Simulation summary

Nb₃Co₃SnGeSi₂ (Pm) (uniaxially strained by +1% along [100]) was studied in DFT (r2SCAN) (remark: doubtful: the cells may differ in a second way, such as a distortion that only some of them made, so their differences needn't come from the stated change), where its lattice constant b equals 3.615 Å, its lattice constant c equals 6.898 Å, its shortest distance from Co to its first shell of neighbours equals 2.221 Å, its longest distance from Co to its first shell of neighbours equals 2.627 Å and its mean transverse strain equals -0.395 %.

Within DFT (PBEsol), an isolated sheet of GeS (remark: doubtful) is found to have a lattice constant b of 4.030 Å.

Within DFT (PBEsol), ordered MnS₀.₅Te₀.₅ (Pm) is found to have a lattice constant b of 4.040 Å, a lattice constant c of 6.875 Å, a density of 5.130 g/cm³, a mean distance to the nearest neighbour of 2.370 Å, a β of the conventional cell of 104.6 ° and a shortest distance from Mn to its first shell of neighbours of 2.269 Å.

CrO₃ (Ama2) (uniaxially strained by +2% along [100]) was studied in r²SCAN+D3(BJ) (remark: doubtful), where its lattice constant b equals 8.229 Å, its mean distance to the nearest neighbour equals 1.628 Å and its shortest distance from Cr to its first shell of neighbours equals 1.584 Å. Experimentally, CrO3 (Ama2) has a = 5.743, b = 8.557, c = 4.789 Å (diffraction, on the paper's own axes).

Within DFT (PBE), an isolated sheet of ordered As₂Se₁.₅S₁.₅ (+2% uniaxial strain along the shortest lattice vector) is found to have a lattice constant b of 11.67 Å, a mean distance to the nearest neighbour of 2.332 Å, a height between the outermost atoms of 2.741 Å, a shortest distance from As to its first shell of neighbours of 2.279 Å, a longest distance from As to its first shell of neighbours of 2.451 Å and a transverse strain in the plane of -0.434 %.

BAlPSb (Pmm2) was studied in DFT (PBE), where its lattice constant b equals 3.851 Å, its lattice constant c equals 5.690 Å, its density equals 4.074 g/cm³ and its mean distance to the nearest neighbour equals 2.206 Å.

Cs₂PdI₂F₄ (C2/m) (uniaxially strained by -1% along [010]) was studied in DFT (PBE), where its lattice constant b equals 7.304 Å.

lepidocrocite (HFeO₂) (Cmcm) (P = 2.5 GPa) was studied in DFT (r2SCAN) (remark: not the ground state; doubtful: the cell's symmetry or starting geometry may have kept it from a lower structure), where its lattice constant b equals 11.66 Å, its density equals 4.278 g/cm³, its mean distance to the nearest neighbour equals 1.594 Å and its change in volume equals -1.575 %. In experiments on HFeO2 (Cmcm), a = 3.06, b = 12.51, c = 3.87 Å (diffraction, on the paper's own axes). In experiments on HFeO2 (lepidocrocite, Cmcm) at ambient pressure, the density is 4 g/cm³ (specific gravity of mineral).

SeS (C2) (C2 order with 33% unlike pairs) was studied in PBE+D3(BJ) (remark: doubtful), where its lattice constant b equals 4.146 Å and its lattice constant c equals 7.309 Å.